1. VB2O4 (Pccn): r2SCAN+DMFT at 600 K, paramagnetic largest unscreened (instantaneous) local moment along one axis within DMFT 3.02 μ_B, maximum persistent local magnetic moment along one axis in the paramagnetic state (DMFT) 2.97 μ_B, E_g (DMFT, paramagnetic) 3.9 eV
2. rhombohedral SrNiSe2O8 (R-3): PBEsol+DMFT at 600 K, paramagnetic largest unscreened (instantaneous) local moment along one axis within DMFT 1.91 μ_B, maximum persistent local magnetic moment along one axis in the paramagnetic state (DMFT) 1.90 μ_B, E_g (DMFT, paramagnetic) 3.8 eV
3. alpha-nickel(II) molybdate: r2SCAN+DMFT at 600 K, paramagnetic largest unscreened (instantaneous) local moment along one axis within DMFT 1.89 μ_B, maximum persistent local magnetic moment along one axis in the paramagnetic state (DMFT) 1.84 μ_B, E_g (DMFT, paramagnetic) 3.3 eV; vs measured: band gap 2.2 eV
4. orthorhombic MgNiO4B (Pnma): PBEsol+DMFT at 600 K, paramagnetic largest unscreened (instantaneous) local moment along one axis within DMFT 1.41 μ_B, maximum persistent local magnetic moment along one axis in the paramagnetic state (DMFT) 0.93 μ_B, E_g (DMFT, paramagnetic) 0.0 eV
5. monoclinic ZnCr2P2O8 (C2/c): PBEsol+DMFT at 600 K, paramagnetic largest unscreened (instantaneous) local moment along one axis within DMFT 3.97 μ_B, maximum persistent local magnetic moment along one axis in the paramagnetic state (DMFT) 3.90 μ_B, E_g (DMFT, paramagnetic) 2.7 eV
6. triclinic SnRhIn6Cu8O16 (P-1): PBEsol+DMFT at 600 K, paramagnetic largest unscreened (instantaneous) local moment along one axis within DMFT 1.19 μ_B, maximum persistent local magnetic moment along one axis in the paramagnetic state (DMFT) 0.90 μ_B, DMFT spectral gap in the paramagnetic state 0.6 eV
7. Magnéli phase Ti6O11: r2SCAN+DMFT at 600 K, paramagnetic largest unscreened (instantaneous) local moment along one axis within DMFT 1.36 μ_B, maximum persistent local magnetic moment along one axis in the paramagnetic state (DMFT) 0.91 μ_B
8. CaTi4O8 (P-1): r2SCAN+DMFT at 600 K, paramagnetic largest unscreened (instantaneous) local moment along one axis within DMFT 1.34 μ_B, maximum persistent local magnetic moment along one axis in the paramagnetic state (DMFT) 0.94 μ_B
9. α-iron sesquioxide: PBEsol+DMFT at 600 K, paramagnetic largest unscreened (instantaneous) local moment along one axis within DMFT 4.73 μ_B, maximum persistent local magnetic moment along one axis in the paramagnetic state (DMFT) 4.71 μ_B, E_g (DMFT, paramagnetic) 4.0 eV; vs measured: band gap 2.2 eV (α, pure)
10. orthorhombic lanthanum copper oxide: r2SCAN+DMFT at 600 K, paramagnetic largest unscreened (instantaneous) local moment along one axis within DMFT 0.92 μ_B, maximum persistent local magnetic moment along one axis in the paramagnetic state (DMFT) 0.80 μ_B
11. ZnNiRuO4 (Imm2): PBEsol+DMFT at 600 K, paramagnetic largest unscreened (instantaneous) local moment along one axis within DMFT 2.01 μ_B, maximum persistent local magnetic moment along one axis in the paramagnetic state (DMFT) 1.84 μ_B, E_g (DMFT, paramagnetic) 0.0 eV
12. tetragonal PtFe3MnB4 (P42mc), double counting: fixed, kelvin: 600: r2SCAN+DMFT at 600 K with a fixed double counting, paramagnetic largest unscreened (instantaneous) local moment along one axis within DMFT 2.49 μ_B
13. monoclinic Ni2Sr4O7 (P21/c): PBEsol+DMFT at 600 K, paramagnetic largest unscreened (instantaneous) local moment along one axis within DMFT 1.36 μ_B, maximum persistent local magnetic moment along one axis in the paramagnetic state (DMFT) 0.90 μ_B, E_g (DMFT, paramagnetic) 0.3 eV
14. monoclinic Ti2YCaO6 (Pc): PBEsol+DMFT at 600 K, paramagnetic largest unscreened (instantaneous) local moment along one axis within DMFT 1.37 μ_B, maximum persistent local magnetic moment along one axis in the paramagnetic state (DMFT) 0.93 μ_B, E_g (DMFT, paramagnetic) 0.9 eV
15. NaMg5Ni2O8 (C2/m): r2SCAN+DMFT at 600 K, paramagnetic largest unscreened (instantaneous) local moment along one axis within DMFT 1.91 μ_B, maximum persistent local magnetic moment along one axis in the paramagnetic state (DMFT) 1.88 μ_B
16. orthorhombic AlVO4B (Pnma): PBEsol+DMFT at 600 K, paramagnetic largest unscreened (instantaneous) local moment along one axis within DMFT 3.00 μ_B, maximum persistent local magnetic moment along one axis in the paramagnetic state (DMFT) 2.92 μ_B, E_g (DMFT, paramagnetic) 2.1 eV
17. ZrNbO4 (C2/c): r2SCAN+DMFT at 600 K, paramagnetic largest unscreened (instantaneous) local moment along one axis within DMFT 1.47 μ_B, maximum persistent local magnetic moment along one axis in the paramagnetic state (DMFT) 0.90 μ_B
18. columbite-type NiV2O6 (Pbcn): PBEsol+DMFT at 600 K, paramagnetic largest unscreened (instantaneous) local moment along one axis within DMFT 1.86 μ_B, maximum persistent local magnetic moment along one axis in the paramagnetic state (DMFT) 1.80 μ_B, E_g (DMFT, paramagnetic) 2.4 eV
19. monoclinic NiAl3O8H4 (P21): PBEsol+DMFT at 600 K, paramagnetic largest unscreened (instantaneous) local moment along one axis within DMFT 1.38 μ_B, maximum persistent local magnetic moment along one axis in the paramagnetic state (DMFT) 1.00 μ_B, E_g (DMFT, paramagnetic) 0.3 eV
20. orthorhombic Cu2SrO3 (Cmmm): PBEsol+DMFT at 600 K, paramagnetic largest unscreened (instantaneous) local moment along one axis within DMFT 0.92 μ_B, maximum persistent local magnetic moment along one axis in the paramagnetic state (DMFT) 0.79 μ_B
21. α-MnMoO4-type chromium orthovanadate (C2/m): r2SCAN+DMFT at 600 K, paramagnetic largest unscreened (instantaneous) local moment along one axis within DMFT 3.02 μ_B, maximum persistent local magnetic moment along one axis in the paramagnetic state (DMFT) 2.86 μ_B, E_g (DMFT, paramagnetic) 2.4 eV; vs measured: CrVO4 (orthorhombic CrVO4-type (phase III), Cmcm): band gap 2.62 eV (powder, 300 K, optical absorption)
22. NaNi4O8 (C2/m): r2SCAN+DMFT at 600 K, paramagnetic largest unscreened (instantaneous) local moment along one axis within DMFT 1.30 μ_B, maximum persistent local magnetic moment along one axis in the paramagnetic state (DMFT) 0.89 μ_B
23. orthorhombic AlMoB2O6 (Pnn2): r2SCAN+DMFT at 600 K, paramagnetic largest unscreened (instantaneous) local moment along one axis within DMFT 2.99 μ_B, maximum persistent local magnetic moment along one axis in the paramagnetic state (DMFT) 2.90 μ_B
24. Nb6Mn6BeSi3As2 (P-6): r2SCAN+DMFT at 600 K with a fixed double counting, paramagnetic largest unscreened (instantaneous) local moment along one axis within DMFT 2.21 μ_B
25. orthorhombic Ru2BiO7 (I212121): r2SCAN+DMFT at 600 K, paramagnetic largest unscreened (instantaneous) local moment along one axis within DMFT 1.85 μ_B, DMFT spectral gap in the paramagnetic state 0.0 eV
26. triclinic copper(II) metaborate (CuB2O4) (P-1): r2SCAN+DMFT at 600 K, paramagnetic largest unscreened (instantaneous) local moment along one axis within DMFT 0.95 μ_B, maximum persistent local magnetic moment along one axis in the paramagnetic state (DMFT) 0.90 μ_B, E_g (DMFT, paramagnetic) 4.4 eV; vs measured: CuB2O4 (I-42d): optical gap 4.0 eV (roughly, the edge of charge-transfer absorption, at an unstated temperature)
27. VLuO3 perovskite: r2SCAN+DMFT at 600 K, paramagnetic largest unscreened (instantaneous) local moment along one axis within DMFT 2.12 μ_B, maximum persistent local magnetic moment along one axis in the paramagnetic state (DMFT) 1.92 μ_B, E_g (DMFT, paramagnetic) 1.3 eV